[PET-OMat-S (machine-learned potential)] Sn2CuAuNi4 (space group R-3m, rhombohedral), (0001) plane strained biaxially by +3%: volume = 14.6 Å³/atom
[BLYP] Ga6SbBi5 (space group Cm, monoclinic), uniaxial strain ∥ [010]: -1.5%: volume = 35.4 Å³/atom
[DFT-PBE] cesium lithium lanthanum chloride (space group P4/mmm, tetragonal), (001) plane strained biaxially by -2%: volume = 31.4 Å³/atom
[RPBE] diamond cubic elemental silicon (space group Fd-3m, cubic): volume = 20.8 Å³/atom; vs experiment: volume = 20.02 Å³/atom (diffraction)
[DFT (r2SCAN)] MoNbN2 (space group P-3m1, trigonal), uniaxially strained by -4.5% along [0001], zero transverse strain: calculated band gap = 0.00 eV
[DFT (LDA)] Ga2AlN3 (space group P3m1, trigonal): bulk modulus = 206 GPa
[WC] ordered W0.5Mo0.5O2, 2D sheet: calculated smallest direct gap = 1.773 eV
[DFT (LDA)] GaAl2As3 (space group Imm2), at 4.5 GPa: hole mass (harmonic mean over directions) = 0.211 m_e
[DFT-PBE] α-ferric orthophosphate (space group P3121, trigonal) (remark: not the ground state): energy of formation = -1.85 eV/atom; vs experiment: formation enthalpy = -1267 kJ/mol (α, 298 K)
[DFT-PBE] ordered Ga0.75Al0.25P (space group Pmm2, orthorhombic), uniaxial strain ∥ [001]: -1% (remark: doubtful): mean electron mass = 0.31 m_e
[PBE+D3(BJ)] ordered InTe0.5Se0.25S0.25 (space group P3m1, trigonal), P3m1 ordering, 12% unlike pairs: volume = 31.5 Å³/atom
[DFT-PBE] Fe3Li2TeO8 (space group P63mc, hexagonal), under 1.5 GPa pressure: density of states within about 0.4 eV of the Fermi level = 0.534 states/eV per atom, spin polarisation near the Fermi level = -32.99 %, largest spin moment on one atom = 3.675 μB